First-principles data

formula & space group & case & measured & method & remark & result \\
\hline
Mg$_2$CdZnSe$_4$ & Cm & - & - & vdW-DF3-opt1 & - & volume 25.8 Å³/atom \\
TaPtSi & P63mc & - & - & r2SCAN+rVV10 & - & formation energy -0.55 eV/atom \\
WP2 & Immm & - & WP2 (Cmc21): volume = 14.64 Å³/atom (diffraction) & r2SCAN+rVV10 & - & volume 14.9 Å³/atom \\
Ti2AgAl3 & Cmmm & - & - & GGA-PBEsol & - & density of states within about 0.2 eV of the Fermi level 0.494 states/eV per atom; shear modulus (Hill average) 68.27 GPa; Young's modulus (Hill average) 172.0 GPa; Poisson's ratio (Hill average) 0.260; longitudinal speed of sound in a polycrystal 6.496 km/s; transverse speed of sound in a polycrystal 3.700 km/s \\
SbGa$_3$P$_4$ & P3m1 & - & - & PET-OMat-S (machine-learned potential) & without LO-TO splitting & highest zone-center phonon frequency 351 cm-1 \\
HfSe & P$\bar{6}$m2 & - & - & HSE12 & - & density of states within about 0.2 eV of the Fermi level 0.048 states/eV per atom \\
Al$_5$NAs$_2$PSb & Cm & - & - & SevenNet-l3i5 (machine-learned potential) & - & shear modulus (Hill average) 29.92 GPa; Young's modulus (Hill average) 78.70 GPa; highest zone-centre vibration of the computed cell 546.9 cm⁻¹; energy of mixing from Al5NAs3Sb and Al5NP3Sb in the Cm structure 1.746 meV/atom; Poisson's ratio (Hill average) 0.315; longitudinal speed of sound in a polycrystal 5.545 km/s \\
ReRh$_2$ & Cmcm & - & - & SevenNet-0 (machine-learned potential) & without LO-TO splitting & highest zone-center phonon frequency 192 cm-1 \\
ZnSe & P3m1 & +1% biaxial strain in the (0001) plane & unstrained ZnSe (zincblende, F-43m): band gap = 2.67 eV & HSE06 & - & calculated band gap 2.36 eV \\
Rb2BaSrI6 & R3 & - & - & r2SCAN+D4 & - & calculated band gap 4.67 eV \\
V$_4$FeCo$_5$Al$_2$ & I4/mmm & - & - & GGA-PBEsol & - & density 7.299 g/cm³; mean distance to the nearest neighbour 2.448 Å; lattice constant a 4.007 Å; lattice constant c 17.24 Å; mean distance from Fe to its 14 nearest neighbours 2.619 Å; mean distance from Co to its 14 nearest neighbours 2.631 Å \\
WNb$_2$ & P$\bar{1}$ & - & - & r²SCAN & without LO-TO splitting & highest zone-center phonon frequency 236 cm-1 \\
V$_3$WSi$_2$ & Fmm2 & on the lattice of Ta3WSi2 & - & GGA-PBEsol & - & density of states within about 0.2 eV of the Fermi level 1.155 states/eV per atom; Drude plasma energy (mean over directions) 2.962 eV; resistivity times mean free path, ρλ (mean over directions) 12.55 10⁻¹⁶ Ω m² \\
Al$_2$B$_4$As$_3$Sb$_3$ & P3m1 & - & - & r²SCAN & - & mean electron effective mass 0.17 m_e \\
β-GaS & - & +0.75% uniaxial strain along [0001] & unstrained GaS (P63/mmc): volume = 21.57 Å³/atom (diffraction) & r2SCAN+D4 & - & volume 21.6 Å³/atom \\
MgZrCo$_4$ & F$\bar{4}$3m & - & - & r²SCAN & - & net magnetic moment 0.88 μB/atom \\
LaHfRh2 & P4/mmm & - & - & SG4 & - & elastic constant C13 105.8 GPa; elastic constant C33 209.9 GPa; elastic constant C44 24.35 GPa; Drude plasma energy (mean over directions) 4.653 eV; Drude plasma energy (in the basal plane) 4.622 eV; Drude plasma energy (along c) 4.716 eV \\
VTaNbIr & F$\bar{4}$3m & - & - & optB88-vdW & without LO-TO splitting & highest zone-center phonon frequency 225 cm-1 \\
Y$_3$CuAl$_5$ & P$\bar{6}$2m & - & - & rSCAN & - & volume 20.2 Å³/atom \\
Ba$_2$MgCd$_3$Ge$_4$ & C222 & -1% biaxial strain in the (001) plane & - & GGA-PBEsol & - & lowest optical phonon at the zone centre (negative if imaginary) 32.68 cm⁻¹ \\
Ca$_2$Au$_3$Si & R$\bar{3}$m & - & - & r²SCAN & - & lowest optical phonon at the zone centre (negative if imaginary) 39.94 cm⁻¹ \\
Hf$_3$ZrSe$_8$ & P$\bar{3}$m1 & at 1 GPa & - & r2SCAN+rVV10 & without LO-TO splitting & highest zone-center phonon frequency 270 cm-1 \\
Al5P2Sb3 & R3m & on the lattice of Ga5P2Sb3 & - & HSE06 & - & calculated smallest direct gap 1.059 eV \\
CaNiPb & P4/nmm & - & - & WC & - & formation energy -0.21 eV/atom \\
MgZnO$_2$ & I4$_1$/amd & -1.6% uniaxial strain along [001] & - & PET-MAD-S 1.6 (machine-learned potential) & - & volume 9.5 Å³/atom \\
ZrIn2Ga & P4/mmm & - & - & r²SCAN & - & density 7.843 g/cm³; mean distance to the nearest neighbour 2.968 Å; lattice constant a 4.197 Å; lattice constant c 4.693 Å; mean distance from the In site to its 12 nearest neighbours 3.088 Å \\
In3GaP4 & P3m1 & - & - & WC & doubtful: it includes the strain energy of another functional's geometry & formation energy -0.24 eV/atom \\
LaRuGe$_3$ & I4mm & - & - & r2SCAN+rVV10 & - & volume 19.8 Å³/atom \\
orthorhombic Sb$_2$Se$_3$ & Pnma & - & volume = 26.92 Å³/atom (diffraction) & rVV10 & - & volume 28.8 Å³/atom \\
Ca5AsP7 & Cm & - & - & GGA-PBEsol & - & bulk modulus 56 GPa \\
PtCuAl & Imm2 & - & - & GGA-PBEsol & - & volume 13.4 Å³/atom \\
Mg$_4$Cu$_3$AgSb$_4$ & P$\bar{4}$3m & - & - & r²SCAN & - & formation energy -0.31 eV/atom \\